First-principles data

Q: What does DFT (PBE) give for Mg<sub>6</sub>CdFeO<sub>8</sub> [P4/mmm] (ε<sub>biax</sub> = -0.5% in the (001) plane)?
A: The strain normal to the (001) plane is 0.460 %.

Task: estimate the DFT (PBEsol) result for Co5N8 [F-43m].
Answer: calculated band gap 0.00 eV

Task: estimate the DFT (LDA) result for PbZrO<sub>3</sub> [P4mm].
Answer: volume 14.1 Å³/atom
In the lab, PbZrO3 (Pbam) shows a volume of 14.27 Å³/atom (100 K, diffraction).

Q: What does DFT (PBEsol) give for GaAlN<sub>2</sub> [Pm] (ε<sub>biax</sub> = -1.5% in the (100) plane)?
A: The calculated band gap is 1.85 eV.

Q: What does DFT (PBE) give for WVN<sub>2</sub> [Pmma]?
A: The formation energy is -0.65 eV/atom.

Q: What does DFT (LDA) give for delta-WN (ε<sub>biax</sub> = -1% in the (0001) plane)?
A: The strain normal to the (0001) plane is 0.694 %.

Task: estimate the hybrid DFT (HSE06) result for SnSi<sub>4</sub>Ge<sub>5</sub> [I-4m2].
Answer: calculated smallest direct gap 0.889 eV

Q: What does LAK give for RhAgCuIn [Pmmm]?
A: The density of states within about 0.2 eV of the Fermi level is 0.217 states/eV per atom and the mean Fermi velocity is 7.347 10⁵ m/s.

Q: What does r2SCAN+rVV10 give for PbSi<sub>6</sub>C<sub>5</sub>Ge<sub>2</sub> [R3m]?
A: The density of states within about 0.4 eV of the Fermi level is 0.126 states/eV per atom.

Task: estimate the HSE06@PBE result for Ga<sub>3</sub>AlO<sub>6</sub> [Cm] ([010] axis strained uniaxially by -2%).
Answer: calculated band gap 4.61 eV
When Al0.5Ga1.5O3 (alloy, monoclinic beta, C2/m) is measured, the band gap is 5.15 eV (film, XPS energy loss onset).

Q: What does DFT (PBEsol) give for MgZnW<sub>2</sub>O<sub>8</sub> [P2]?
A: The volume is 10.9 Å³/atom.

Q: What does DFT (r2SCAN) give for NbTi<sub>3</sub>O<sub>8</sub> [Pmm2]?
A: The longest distance from Ti to its first shell of neighbours is 2.037 Å.

Task: estimate the DFT (PBEsol) result for Ge6SSe2Te3 [C2/m].
Answer: volume 23.1 Å³/atom

Q: What does DFT (PBE) give for Mn<sub>2</sub>SeTe [R3m] (remark: not the ground state)?
A: The mean Fermi velocity is 1.652 10⁵ m/s and the largest spin moment on one atom is 4.380 μB.

Q: What does SCAN give for In<sub>2</sub>PAs [P-4m2]?
A: The calculated band gap is 0.42 eV.

Q: What does DFT (PBEsol) give for Na<sub>2</sub>HPO<sub>4</sub> [P2<sub>1</sub>] ([010] axis strained uniaxially by +1%)?
A: The volume is 11.5 Å³/atom.

Task: estimate the DFT (PBEsol) result for Pt<sub>3</sub>PdSi<sub>4</sub> [Pm] (ε<sub>biax</sub> = -1.2% in the (100) plane).
Answer: volume 14.6 Å³/atom

Q: What does DFT (PBEsol) give for Ti2CN [R-3m] (+2.25% shear strain between [0001] and [11-20])?
A: The density of states within about 0.2 eV of the Fermi level is 0.323 states/eV per atom, the mean Fermi velocity is 6.079 10⁵ m/s, the energy relative to the unstrained cell is 3.452 meV/atom and the shear stress is 4.990 GPa.

Task: estimate the DFT (PBEsol) result for Rb<sub>2</sub>K<sub>3</sub>Cl<sub>5</sub> [C2/m].
Answer: lattice constant a 16.09 Å, lattice constant b 5.345 Å, lattice constant c 6.586 Å, density 2.837 g/cm³, mean distance to the nearest neighbour 3.234 Å and β of the conventional cell 105.8 °

Q: What does DFT (PBEsol) give for Ni<sub>2</sub>AgSn [Fm-3m] ([111] axis strained uniaxially by -3%)?
A: The density of states within about 0.2 eV of the Fermi level is 0.541 states/eV per atom, the mean Fermi velocity is 6.368 10⁵ m/s, the energy relative to the unstrained cell is 9.746 meV/atom and the uniaxial stress, positive in tension is -7.713 GPa.

Task: estimate the SevenNet-l3i5 (machine-learned potential) result for double perovskite Cs<sub>2</sub>CuBiCl<sub>6</sub>.
Answer: volume 29.9 Å³/atom

Task: estimate the DFT (PBE) result for Mg<sub>5</sub>In [P-62m] (ε<sub>biax</sub> = +2.4% in the (0001) plane, all other strains zero).
Answer: mean in-plane stress, positive in tension 1.859 GPa

Q: What does optB86b-vdW give for ReRu [Pm-3m] (remark: doubtful: it includes the strain energy of another functional's geometry)?
A: The energy relative to the P3m1 structure is 629.7 meV/atom.

Q: What does SevenNet-0 (machine-learned potential) give for A15 V<sub>3</sub>Ga [Pm-3n]?
A: The volume is 13.7 Å³/atom.